Benchmark for K2MnF6 (Fm-3m)

Lattice constant a: lab: 8.28 Å (cubic, K2PtCl6 type, X-ray diffraction); 8.22 Å (powder, experimental value quoted from Hoppe and Hofmann) | calculated: r2SCAN 8.118 Å; PBEsol 8.139 Å
Density: lab: 2.891 g/cm³ (cubic, K2PtCl6 type, X-ray diffraction) | calculated: r2SCAN 3.07 g/cm³; PBE 2.79 g/cm³; PBEsol 3.043 g/cm³; r²SCAN+U 3.06 g/cm³